Computed values

## PbAl2TiO6 (space group I-42m, #121)
PBEsol results
heat of formation: -2.5 eV atom⁻¹

## B1 GaN
LDA results
volume: 9 Å^3/atom
measured: GaN (P63mc): volume = 11.52 Å³/atom (diffraction)

## HfNbTi2O8 (space group P422, #89), (100) in-plane biaxial strain of -2.4%
PBEsol results
remark: doubtful: the cells may differ in a second way, such as a distortion that only some of them made, so their differences needn't come from the stated change
density of states within about 0.4 eV of the Fermi energy: 0.290 states/eV per atom
spin polarisation near the Fermi level: 66.21 %
strain energy: 16.22 meV per atom
direction-averaged in-plane stress σ_ip (positive for tension): -11.88 GPa

## PbZnS2 (space group R-3m, #166)
MACE-MPA-0 (machine-learned potential) results
volume: 21 Å^3/atom

## Hf2Mo3C5 (space group R-3m, #166), (0001) in-plane biaxial strain of +3%
PBEsol results
out-of-plane strain ε_⊥ for the (0001) orientation: -3.318 %

## B11 TiAg, uniaxial [001] strain of +1.5%
PET-MAD-S 1.6 (machine-learned potential) results
volume: 17 Å^3/atom
measured: unstrained TiAg (P4/mmm): volume = 17.17 Å³/atom (diffraction)

## InAlN2 (space group P3m1, #156), under 6 GPa
LDA results
volume: 12 Å^3/atom

## LuNi2Ge2 (space group I4/mmm, #139)
PET-OMat-S (machine-learned potential) results
minimum optical phonon frequency ω_min at the Γ point (imaginary modes negative): 76.13 1/cm